First-principles data

We ran HSE06 on monoclinic GaS (C2/m) and found that its theoretical E_g is 2.89 eV. When GaS (layered hexagonal, P63/mmc) is measured, the band gap is 2.52 eV (photoconductivity spectroscopy).

We ran r²SCAN+rVV10 on rhombohedral RbLa4InSb2Te2 (R-3m) and found that its theoretical E_g is 0.00 eV.